Calculated properties

We ran HSE06 on Nb2Mo2Se5Te3 (space group P3m1, #156) and found that its calculated Eg is 0.00 eV.
When In3Ga2P2Sb3 (space group C2, #5) (ε_biax = +1.6% in the (010) plane, all other strains zero) is calculated with LMBJ, the calculated Eg is 0.67 eV.
When Hf2Ru3Ni (space group R-3m) is calculated with optB88-vdW, the calculated Eg is 0.00 eV.
When RbK3Na2P2 (space group P3m1, #156) (fixed RbK3Na2As2 cell) is calculated with LC-ωPBE, the calculated Eg is 5.02 eV.
When Ga3Al2N5 (space group R3m, #160) is calculated with DD-r²SCANH, the calculated Eg is 4.42 eV. Experimentally, Al0.4Ga0.6N (alloy, wurtzite, P63mc) has a band gap of 4.22 eV (film, 295 K, optical transmission).
When Ba2Mn2FeCoP4 (space group C222, #21) (under 9 GPa) is calculated with r²SCAN+SOC, the calculated Eg is 0.00 eV.
We ran revPBE0 on GaIn4N5 (space group I-4m2, #119) and found that its calculated Eg is 1.40 eV. As measured, Ga0.2In0.8N (alloy, P63mc) has a band gap of 0.98 eV (film, 10 K, photoluminescence).
When Ga5PAs4 (space group Imm2, #44) (fixed In5PAs4 cell) is calculated with PBEsol, the calculated Eg is 0.00 eV. Experimentally, unstrained Ga5PAs4 (alloy, F-43m) has a band gap of 1.62 eV (300 K).
When Pb5SnS5Te (space group P3m1, #156) (biaxial ε∥ = -1%, (11-20) plane) is calculated with M06-SX, the calculated Eg is 0.27 eV.
When Cu3Al2GaS6 (space group C2/m, #12) is calculated with RS-DDH, the calculated Eg is 2.29 eV.
We ran HSE06 on CoCuIn3 (space group P3m1, #156) (biaxial ε∥ = +1%, (11-20) plane) and found that its calculated Eg is 0.00 eV.
When Sr2Bi2O7 (space group Imma, #74) (uniaxial strain ∥ [001]: -0.8%) is calculated with MS1, the calculated Eg is 0.87 eV.
We ran HSE03 on Mg3Co2Ga (space group P4/mmm) (remark: doubtful: it relaxed to a cell whose proportions differ from the given one's by over 8%) and found that its calculated Eg is 0.00 eV.
We ran PBEsol on Mg2SiO4 (space group P-3m1) (+2% biaxial strain in the (0001) plane) and found that its calculated Eg is 4.50 eV. As measured, unstrained Mg2SiO4 (forsterite, Pnma) has a band gap of 8.7 eV (300 K, normal-incidence specular reflectance).
We ran HISS on TiP2O6F2 (space group P-3, #147) and found that its calculated Eg is 5.52 eV.
When Cd3Ga3Te2SeI3 (space group P31m, #157) is calculated with r²SCAN+rVV10, the calculated Eg is 1.33 eV.